Simulation summary

When BaSrPb2O6 (P4/mmm) is calculated with r2SCAN+rVV10, the density of states N(E) averaged over approximately EF ± 0.2 eV is 0.173 states/eV per atom. When monoclinic Mg2GeHfO6 (No. 9) is calculated with PBE, the hole effective mass (harmonic mean over directions) is 7.174 m_e. We ran rigid-ion Morse (force field) on SnGeSi2O8 (Immm) (-1% uniaxial strain along [100]) and found that its volume is 9.4 Å^3/atom. We ran PBEsol on HfZr2N3 (P-3m1) and found that its ρ is 9.574 g/cm^3, its average nearest-neighbor distance is 2.251 Å, its lattice parameter along the a axis is 3.201 Å, its lattice constant c is 7.877 Å and its mean Zr-site bond distance (CN = 6) is 2.282 Å. When tetragonal La4InSnGe4 (No. 83) is calculated with SevenNet-0 (machine-learned potential), the modulus of rigidity (Hill average) is 16.85 GPa, the E_VRH is 46.06 GPa, the second-order elastic constant C11 is 69.72 GPa, the second-order elastic constant C12 is 50.29 GPa, the second-order elastic constant C13 is 49.54 GPa and the second-order elastic constant C33 is 83.77 GPa. We ran revPBE on a 2D form of CoWS2Br2 (remark: doubtful) and found that its E_vac − EF is 4.77 eV. When triclinic VAsO5 (vanadium(V) oxide arsenate) (No. 2) (+2% biaxial strain in the (001) plane) is calculated with PBE+D3(BJ), the lattice parameter along the a axis is 6.031 Å, the lattice parameter b is 6.468 Å, the lattice constant c is 6.618 Å, the ρ is 3.126 g/cm^3, the average nearest-neighbor distance is 1.679 Å and the d_min(V–first shell) is 1.562 Å. When monoclinic HfZr2CN2 (No. 12) (+1% biaxial strain in the (001) plane) is calculated with PET-OMat-S (machine-learned potential), the volume is 12.5 Å^3/atom. When RuNi3GeSi3 (R3) is calculated with r²SCAN, the volume is 11.9 Å^3/atom. We ran PBE on trigonal PbSiC2 (No. 156) (-1% biaxial strain in the (0001) plane) and found that its E(ε) − E(0) is 3.101 meV/atom and its average in-plane normal stress (+ tensile, − compressive) is -3.417 GPa. We ran rev-vdW-DF2 on orthorhombic CuInClBr (No. 38) and found that its ΔEf is -0.54 eV/atom. We ran optB88-vdW on trigonal HfSnS4 (No. 164) (+1.6% uniaxial strain along [11-20], other dimensions held) and found that its CBM effective mass is 0.48 m_e. In the lab, unstrained CuO2 (Fmmm) shows a volume of 18.93 Å³/atom (diffraction). When cubic CuO2 (copper dioxide) (No. 227) (-2% biaxial strain in the (001) plane) is calculated with PBE, the volume is 11.9 Å^3/atom. We ran r²SCAN on orthorhombic TiGe3O8 (No. 71) (remark: doubtful) and found that its CBM effective mass is 1.21 m_e. We ran PBE on Ge2ZrSnO6 (Fm-3m) (remark: doubtful) and found that its hole effective mass (harmonic mean over directions) is 1.658 m_e. When trigonal Ge5Si7 (No. 156) (+2% uniaxial strain along [1-100]) is calculated with HSE06, the calculated lowest direct band-gap energy E_dir is 0.826 eV. When tetragonal BaSrTi2O6 (BST 50/50) (No. 123) is calculated with PBEsol, the ΔEf is -3.21 eV/atom. We ran LDA on cubic Fe (elemental iron) (No. 229) (spins alternating (001) planes) (remark: doubtful) and found that its E − EFM (reference started ferromagnetic) is 246.4 meV per Fe atom. As measured, unstrained AlP (F-43m) has a smallest direct gap of 3.62 eV. We ran LDA on cubic AlP (aluminium phosphide) (No. 216) (on the lattice of AlAs) and found that its calculated lowest direct band-gap energy E_dir is 2.284 eV. We ran PBEsol on hexagonal GaZn (No. 187) and found that its volume is 16.2 Å^3/atom. In the lab, unstrained Ag (P63/mmc) shows a volume of 17.81 Å³/atom (diffraction). We ran EAM (force field) on hcp elemental silver (No. 194) (-1.2% biaxial strain in the (0001) plane) and found that its volume is 16.9 Å^3/atom. We ran LDA on trigonal Sn4Si3C (No. 156) and found that its density of states N(E) averaged over approximately EF ± 0.2 eV is 0.281 states/eV per atom. We ran PBEsol on Na2CdSnS4 (I-42m) and found that its ΔEf is -0.78 eV/atom. When hexagonal Ti3C2Si (No. 194) (+1.5% biaxial strain in the (11-20) plane, other dimensions held) is calculated with PBE, the density of states N(E) averaged over approximately EF ± 0.4 eV is 0.328 states/eV per atom, the E(ε) − E(0) is 7.244 meV/atom and the average in-plane normal stress (+ tensile, − compressive) is 6.300 GPa. We ran PBE on AgSn3 (Cmmm) (on the lattice of AgIn3) and found that its density of states N(E) averaged over approximately EF ± 0.2 eV is 0.403 states/eV per atom and its average Fermi velocity is 9.549 10⁵ m/s. When GeSi6C7 (R3m) (+1% uniaxial strain along [11-20], other dimensions held) is calculated with GFN1-xTB (tight binding), the hole effective mass (harmonic mean over directions) is 0.920 m_e. When tetragonal Li2PbSn (No. 123) is calculated with PBE+D3, the calculated band gap is 0.00 eV. When cubic MgW2 (No. 227) is calculated with LDA, the volume is 17.3 Å^3/atom. We ran GFN1-xTB (tight binding) on a sheet of B2PN (-3% biaxial strain in its plane) and found that its E(ε) − E(0) is 57.01 meV/atom and its average in-plane stress (tensile positive) is -9.143 N/m. When ZrTiCl8 (P2) is calculated with HSE06, the calculated band gap is 3.71 eV. When Si5C7 (Cm) (-0.5% biaxial strain in the (010) plane) is calculated with r²SCAN, the lattice parameter along the a axis is 12.63 Å, the lattice parameter b is 2.771 Å, the lattice constant c is 7.248 Å, the ρ is 2.987 g/cm^3, the average nearest-neighbor distance is 1.704 Å and the d_min(Si–first shell) is 1.784 Å. When a sheet of NiO is calculated with PBE, the E_vac − EF is 4.96 eV.